First-principles data

formula, symmetry, case, method, remark, volume [A^3/atom], measured
Cu2Nb2O7, C2/m, -, GGA-PBEsol, -, 13.3, -
UAu2, Cmmm, -, BEEF-vdW, -, 21.5, UAu2 (P-3m1): volume 20.30 Å³/atom (diffraction)
KGdSeS, P2/m, -, r²SCAN0, -, 28.1, -
TiTa2Mo, F-43m, -, LAK, -, 17.8, -
Zr2Pt2Se7Te, P3m1, -, rev-vdW-DF2, -, 23.7, -
MnS6F2, C2/m, (010)-layered antiferromagnetic order, rev-vdW-DF2, -, 18.5, -
NiPd2, C2/m, P = 16 GPa, GGA-PBEsol, -, 12.4, -
In5GaAs3Sb3, Pmm2, "(100) biaxial strain, ε = +0.75%", r²SCAN, -, 31.1, -
FePtAl, P63/mmc, -, GGA-PBEsol, -, 13.6, -
C4H9NO4Se, Pc, at 2 GPa, r²SCAN+D3(BJ), -, 8.8, -
EuAgTeF, P4/nmm, -3% uniaxial strain along [110], GGA-PBEsol, -, 20.9, -
β-acetonitrile (C2H3N), -, P = 2 GPa, HSE06+D3, -, 8.8, "C2H3N (Cmc21) at ambient pressure: volume 10.74 Å³/atom (206 K, diffraction)"
Hf6PtSn, P-3, "(0001) biaxial strain, ε = +4.5%", r²SCAN, -, 21.5, -
Ti10B5CSi4, Pm, -, r²SCAN+D3(BJ), -, 13.1, -
PbSe, I-43m, -, r²SCAN+rVV10, -, 54.7, PbSe (Fm-3m): volume 28.71 Å³/atom (diffraction)
FeBiO4, I41/a, P = 6 GPa, HSE06, "doubtful: the run may have ended in a false, metastable or unconverged electronic or spin state", 11.5, -
Fe3CoPdMn, P3m1, -, GGA-PBEsol, -, 11.9, -
KNaTa2O6, Amm2, -, SevenNet-0 (machine-learned potential), -, 12.9, -
Al6AsP5, Cm, -, GGA-PBEsol, -, 20.9, -
IrGe, Pnma, at 12 GPa, SOGGA, -, 14.4, IrGe (Pnma) at ambient pressure: volume 15.37 Å³/atom (diffraction)
ScBi2O4Cl, P4/mmm, -, SevenNet-l3i5 (machine-learned potential), -, 16.4, -
Pt2NiAg3, C2/m, -, PET-OMat-S (machine-learned potential), -, 15.7, -
CdGa4Sb4Se, R3m, "(0001) biaxial strain, ε = +1.6%", r²SCAN, -, 29.6, -
InSbTe2, R3m, -, LDA, -, 31.4, -